Computed values

Q: What does DFT-PBEsol give for triclinic CO4Si (P1, triclinic)?
A: The GH is 38.72 GPa, the Hill-averaged Young's modulus is 97.62 GPa, the frequency of the highest optical mode at Γ in the computed cell is 1218 cm-1, the formation energy referenced to the P1 phases of SiO2 and CO2 is 28.06 meV per atom, the Voigt-Reuss-Hill Poisson ratio ν_VRH is 0.260 and the longitudinal wave speed cL in a polycrystal is 7.018 km s⁻¹.

Measurements on unstrained BCl2KO3Zn2 (R32) find a = 4.962, c = 26.386 Å (293 K, X-ray diffraction).
Task: estimate the DFT-HSE06 result for rhombohedral BCl2KO3Zn2 (R32, rhombohedral) (+1.5% biaxial strain in the (0001) plane).
Answer: lattice constant a 5.031 Å, lattice parameter c 26.36 Å, ρ_calc 2.583 g/cc, mean nearest-neighbor separation 1.915 Å, minimum first-shell distance around K 3.238 Å and longest K–neighbour distance in the first coordination sphere 3.238 Å

Q: What does DFT-r2SCAN give for orthorhombic GeHfO8Sn2 (Cmm2, orthorhombic)?
A: The lowest zone-center optical phonon frequency (negative if imaginary) is 98.66 cm-1, the mean electronic dielectric constant ε∞ is 4.191 and the static refractive index n(0) averaged over directions is 2.047.

Task: estimate the MS-B86bl result for cubic Ba2IrO6Zn (Fm-3m, cubic) (at 3 GPa) (remark: not the ground state).
Answer: largest single-site spin moment (m_max) 1.482 μ_B

Task: estimate the DFT-PBEsol result for Ta3VN2 (P3m1).
Answer: heat of formation -0.94 eV atom⁻¹

Task: estimate the DFT-r2SCAN result for pyrochlore lutetium stannate.
Answer: lowest zone-center optical phonon frequency (negative if imaginary) 52.39 cm-1, mean electronic dielectric constant ε∞ 4.061, static refractive index n(0) averaged over directions 2.015 and birefringence n∥ − n⊥ relative to the optic axis 0.000

Task: estimate the HISS result for TiCoGe (P63/mmc).
Answer: calculated bandgap energy 0.00 eV

Task: estimate the DFT (LDA) result for orthorhombic AsCdGeP (I212121, orthorhombic).
Answer: average volume per atom 22.9 A^3/atom

Q: What does PET-OMAD-S (machine-learned potential) give for tetragonal Cd4SSe2Te (P-4m2, tetragonal)?
A: The average volume per atom is 28.7 A^3/atom.

Task: estimate the DFT-PBEsol result for trigonal Al3As2GaSb2 (P3m1, trigonal) (+1.12% shear strain between [0001] and [11-20]).
Answer: lowest zone-center optical phonon frequency (negative if imaginary) 40.82 cm-1

Task: estimate the DFT-r2SCAN result for tetragonal NNb2Zr (P4/nmm, tetragonal).
Answer: lowest zone-center optical phonon frequency (negative if imaginary) 84.57 cm-1

Q: What does PBEsol+DMFT give for cubic GeLiNiSc (F-43m, cubic)?
A: The calculated bandgap energy is 0.64 eV.

Q: What does DFT-PBEsol give for hexagonal beryllium (Be) (P63/mmc, hexagonal) (+5.4% shear strain between [0001] and [11-20])?
A: The DOS within ~0.2 eV of EF is 0.070 states/eV per atom, the direction-averaged ωp is 5.777 eV, the mean ρ0 × λ over crystal directions is 18.58 10⁻¹⁶ Ω m², the strain energy is 12.35 meV per atom and the shearing stress is 9.206 GPa.

Task: estimate the HSE12s result for tetragonal As2Ga4NP (P-42m, tetragonal) (remark: doubtful).
Answer: calculated Eg (direct) 0.436 eV

Task: estimate the DFT (LDA) result for monoclinic Ca4Cl3I5 (Cm, monoclinic) (remark: doubtful: it includes the strain energy of another functional's geometry).
Answer: formation energy referenced to the R-3m phases of CaI2 and CaCl2 14.21 meV per atom

Q: What does DFT-PBEsol give for Mg5HgO6 (Amm2)?
A: The lowest zone-center optical phonon frequency (negative if imaginary) is 18.21 cm-1.